Simulation summary

ZrGe (Pnma); CHGNet 0.3.0 (machine-learned potential); volume per atom 19.0 Å³ per atom
tetragonal Sr₂TeSe₂ (I4/mmm), at 1 GPa; PBEsol; volume per atom 28.9 Å³ per atom
MnTe2 (Fd-3m); rev-vdW-DF2; volume per atom 25.6 Å³ per atom [measured: MnTe2 (Pa-3): volume = 27.89 Å³/atom (diffraction)]
cubic Ni₈N (Fm3̄m), +0.5% uniaxial strain along [001]; PBEsol; volume per atom 10.0 Å³ per atom
Pd2AuCuSn4 (P-3m1); AM05; volume per atom 19.8 Å³ per atom
triclinic Ge₄RuP₄ (P1), -2.25% uniaxial strain along [100]; r2SCAN; volume per atom 17.9 Å³ per atom
monoclinic RbTlIn₂Cl₄ (P2/m); r2SCAN; volume per atom 33.6 Å³ per atom
orthorhombic Ba₄AsBr₅ (Immm); PBEsol; volume per atom 38.8 Å³ per atom
monoclinic Pb₃Zn₂Te₅ (Cm); PET-OMat-S (machine-learned potential) (remark: doubtful: it relaxed to a cell whose proportions differ from the given one's by over 8%); volume per atom 35.9 Å³ per atom
B2 CoSi, -1% uniaxial strain along [111]; r2SCAN; volume per atom 10.6 Å³ per atom
rhombohedral KOH (R3m); SevenNet-l3i5 (machine-learned potential); volume per atom 15.8 Å³ per atom [measured: KOH (P21/c): volume = 14.04 Å³/atom (diffraction)]
tetragonal Gd₂MoO₆ (I4̄2m), at 8 GPa; PET-OMat-S (machine-learned potential); volume per atom 14.1 Å³ per atom
C12H24N2S2 (P-1), at 4.5 GPa; rVV10; volume per atom 7.2 Å³ per atom
YOF (P4/nmm); r2SCAN; volume per atom 11.6 Å³ per atom [measured: YOF (R-3m): volume = 13.10 Å³/atom (diffraction)]
trigonal CaBeSbH (P3m1); HSEsol; volume per atom 16.8 Å³ per atom
PbHgSe2 (R-3m); r2SCAN; volume per atom 26.5 Å³ per atom
orthorhombic Sr₉Cd₄Bi₉ (Pbam); HISS; volume per atom 35.0 Å³ per atom
stannite Cu₂ZnSiTe₄ (I4̄2m), -3% uniaxial strain along [110]; HSE06; volume per atom 26.6 Å³ per atom
Mn2Fe3Pt2Ni3 (P4/mmm); r2SCAN (remark: doubtful); volume per atom 12.8 Å³ per atom
Zn3Hg2S4Te (Imm2), +0.8% biaxial strain in the (001) plane; PBEsol; volume per atom 23.3 Å³ per atom
orthorhombic GeH₂ClI (Pna2₁), at 4 GPa; SevenNet-0+D3(BJ) (machine-learned potential) (remark: doubtful: it relaxed to a cell whose proportions differ from the given one's by over 8%); volume per atom 19.1 Å³ per atom
cubic CoPd₇ (Fm3̄m); PBEsol; volume per atom 14.2 Å³ per atom
wurtzite ZnTe (P6₃mc), -1% uniaxial strain along [11-20]; HSE06; volume per atom 28.9 Å³ per atom [measured: unstrained ZnTe (P63mc): volume = 27.59 Å³/atom (diffraction)]
PbMgS2 (P3m1), at 4 GPa; PBEsol; volume per atom 25.4 Å³ per atom
CdCN2 (R-3m); vdW-DF3-opt1; volume per atom 13.2 Å³ per atom [measured: volume = 13.10 Å³/atom (diffraction)]
tetragonal CuFePb (P4/nmm); r2SCAN; volume per atom 16.9 Å³ per atom
monoclinic AcLaTl₂Te₃Se (C2/m), Cm order with 42% unlike pairs; PET-OMat-S (machine-learned potential); volume per atom 38.6 Å³ per atom
La2Pd2AlInGa4 (Pmm2); PBEsol; volume per atom 20.3 Å³ per atom
hexagonal SrAuAs (P6̄m2), -2.4% biaxial strain in the (0001) plane; HSE03+SOC; volume per atom 24.2 Å³ per atom
rhombohedral ZnCl₂ (R3̄m); rev-vdW-DF2; volume per atom 21.1 Å³ per atom [measured: ZnCl2 (P21/c): volume = 25.10 Å³/atom (diffraction)]
ZrNb2MoS8 (P3m1); r2SCAN+D3(BJ); volume per atom 19.8 Å³ per atom
monoclinic C₁₆H₁₁BrO (P2₁/c), at 1.5 GPa; r2SCAN+rVV10; volume per atom 9.3 Å³ per atom [measured: C16H11BrO (P21/c) at ambient pressure: volume = 10.64 Å³/atom (153 K, diffraction)]